| Compound | Symmetry | Case | Theory | Remark | Result | experimental value |
|---|---|---|---|---|---|---|
| tetragonal Au2Cu6BaTe3 | P4mm | - | r2SCAN | - | crystal density 8.81 g cm⁻³; energy above the convex hull of competing phases 116 meV per atom; crystal binding energy relative to isolated atoms 3.55 eV per atom; Fermi-level density of states 0.11 per eV per atom | - |
| tetragonal TiZnLi2O4 | I-42m | - | r2SCAN+U | - | compression modulus 93 GPa | - |
| rhombohedral NbTiCd2O6 | R-3 | - | HSE06 | - | formation energy from the elements -2.28 eV per atom | - |
| hexagonal BeLiP | P63mc | (0001)-oriented surface | r2SCAN+rVV10 | - | surface energy γ 0.65 J/m^2 | - |
| orthorhombic IrOs2Sc3Ge2B | Amm2 | - | r2SCAN | - | formation energy from the elements -0.83 eV per atom | - |
| monoclinic VRuO4 | Pc | - | r2SCAN | - | largest local moment 0.44 μ_B; saturation magnetic polarisation Js 0.00 T; magnitude of the spin polarization at the Fermi level 0.00 %; FM stabilisation energy against the most favourable competing order -11.8 meV per magnetic atom | - |
| VW7 | Im-3m | (321) surface | r2SCAN | - | surface energy γ 3.84 J/m^2 | - |
| FeTaO4 | P21/c | - | r2SCAN+U | without LO-TO splitting | top zone-centre optical mode 872 1/cm | - |
| monoclinic Al2PtRu | P21 | - | r2SCAN | - | formation energy from the elements -0.82 eV per atom | - |
| orthorhombic Ti4Li4O7N | Pmm2 | - | r2SCAN | - | total magnetic moment per atom 0.04 μB per atom | - |
| tetragonal AlGaAg2Te4 | I-42m | - | r2SCAN+rVV10 | - | elastic shear modulus 16 GPa; modulus of elasticity in tension 44 GPa | - |
| cubic Ti3Sb | - | (100)-oriented surface | r2SCAN | - | workfunction 3.39 eV | - |
| tetragonal Be2SiO4 | I-42m | - | r2SCAN | - | calculated Eg 6.99 eV | Be2SiO4 (R-3): band gap 8.5 eV (single crystal, 300 K, estimate from VUV reflection and luminescence excitation spectra) |
| RbLi3Lu2O5 | Cmcm | - | HSE06 | - | calculated Eg 5.58 eV | - |
| cubic Na2RbAs | Fm-3m | - | r2SCAN+rVV10 | - | crystal density 3.32 g cm⁻³; energy above the convex hull of competing phases 31 meV per atom; crystal binding energy relative to isolated atoms 2.02 eV per atom | - |
| cubic BiTe | Fm-3m | - | r2SCAN+rVV10, from the optical spectrum | - | plasma frequency ωp of the free electrons 10.21 eV | - |
| trigonal Ga2Bi2Te5 | P-3m1 | - | rev-vdW-DF2 | - | mean atomic volume 33.3 Å^3/atom | - |
| Ba8PtHf7O24 | P-3m1 | (10-12) surface | r2SCAN+rVV10 | - | ionization potential 4.21 eV | - |
| monoclinic PbAs2Te4 | C2/m | - | r2SCAN+rVV10 | - | total magnetic moment per atom 0.00 μB per atom | - |
| rhombohedral ZrBiYO5 | R3m | - | HSE06 with spin-orbit coupling | - | CBM spin splitting (HSE06) 798 meV; HSE06+SOC band gap 3.87 eV; VBM spin splitting (HSE06) 7 meV; direct–fundamental bandgap difference ΔEg in HSE06 with SOC 0.06 eV; valley splitting energy at the top of the valence band with the HSE06 hybrid functional 7 meV | - |
| hexagonal Cu3B2O6 | P6/m | - | r2SCAN+U | the magnetic order is undecided | total magnetic moment per atom 0.09 μB per atom | - |
| monoclinic NiGeO3 | P21/c | temperature: 300 | HSE06 | without scattering by spins | κph at 300 K along the most thermally conductive direction, from the BTE at the HSE06 level 8.72 W m-1 K-1; average lattice thermal conductivity without isotope scattering at 300 K from the Boltzmann transport equation using HSE06 7.00 W m-1 K-1; lattice thermal conductivity along the a axis at 300 K from the Boltzmann transport equation with HSE06 5.87 W m-1 K-1; κL along b at 300 K (BTE, HSE06) 6.22 W m-1 K-1; κL,c (300 K, BTE, HSE06) 8.24 W m-1 K-1 | - |
| orthorhombic InK3P2 | Ibam | bands: hse06, direction: fastest, kelvin: 300, field: 100, length: 50 | ensemble Monte Carlo (on r2SCAN's valleys corrected by HSE06) | - | maximum electron drift velocity 1.25 10⁷ cm/s; E-field to attain 90% of max. electron velocity 51 kV/cm; threshold field Eth for peak electron velocity 65 kV/cm; electron velocity roll-off from the peak field Ep to 2E_p 37 %; v_drift (electrons, F = 100 kV/cm) 0.97 10⁷ cm/s; average electron energy at 100 kV/cm 0.531 eV | - |
| monoclinic Co2CrMgP2 | P21/m | double counting: fixed, bands: r2scan, kelvin: 600 | r2SCAN+DMFT at 600 K with a fixed double counting | - | relative resistivity variation (assumed scattering rate 1/τ → 0.1/τ) 6 %; κe(600 K) from paramagnetic DMFT 6.0 W m-1 K-1 | - |
| spinel Co2ZnO4 | - | temperature: 300 | Boltzmann equation in the hybrid HSE06 | - | κl,avg (HSE06, T = 300 K) 65.4 W m-1 K-1; LTC in the most thermally resistive direction at 300 K from the phonon Boltzmann equation at the HSE06 level 65.35 W m-1 K-1; ratio of maximum to minimum directional lattice thermal conductivity at 300 K from the Boltzmann transport equation with HSE06 1.00; HSE06-BTE average phonon linewidth normalized by frequency at 300 K 0.31 %; relative coherence contribution to the lattice thermal conductivity at 300 K (BTE, HSE06) 1.05 % | - |
| tetragonal Be4P2S | I-4m2 | - | r2SCAN+rVV10 | - | compression modulus 98 GPa | - |
| KBaCu2Sb2 | P4mm | - | r2SCAN+rVV10 | - | mean atomic volume 27.0 Å^3/atom | - |
| rhombohedral GaTi2C | R-3m | spin-orbit: if heavy | phonons alone in r2SCAN, at 300 K | - | phonon contribution to the electrical resistivity at 300 K at the r2SCAN level, with any spin-orbit coupling (SOC) correction included 15.42 uOhm cm; electron mean free path λ at 300 K (r2SCAN, with any SOC correction) 10.7 nm | - |
| hexagonal Ba3Ti3O12B2 | P-62m | - | r2SCAN | - | high-frequency dielectric constant ε∞ 4.59; min. optical phonon freq. (Γ point) -157 1/cm; highest Γ-point phonon frequency including LO–TO splitting 1375 1/cm | - |
| tetragonal VRu2O6 | P42/mnm | - | r2SCAN | - | crystal density 6.31 g cm⁻³; energy above the convex hull of competing phases 30 meV per atom; crystal binding energy relative to isolated atoms 5.46 eV per atom; Fermi-level density of states 0.34 per eV per atom | - |
| monoclinic LiK2AsO4 | P21/c | temperature: 300 | Boltzmann equation in r2SCAN | - | Tr(κL)/3 at 300 K from DFT (r2SCAN) and the Boltzmann transport equation 0.86 W m-1 K-1; lattice contribution to the thermal conductivity along the least conducting axis at 300 K, calculated by solving the BTE with the r²SCAN functional 0.71 W m-1 K-1; ratio of maximum to minimum directional lattice thermal conductivity at 300 K from the Boltzmann transport equation with the r2SCAN functional 1.35; average phonon linewidth-to-frequency ratio at 300 K from the Boltzmann transport equation with r2SCAN 6.30 %; relative coherence contribution to the lattice thermal conductivity at 300 K (BTE, r2SCAN) 45.00 % | - |
| orthorhombic PtRb2Se2 | Immm | (110)-oriented surface | r2SCAN+rVV10 | - | surface energy γ 0.36 J/m^2 | - |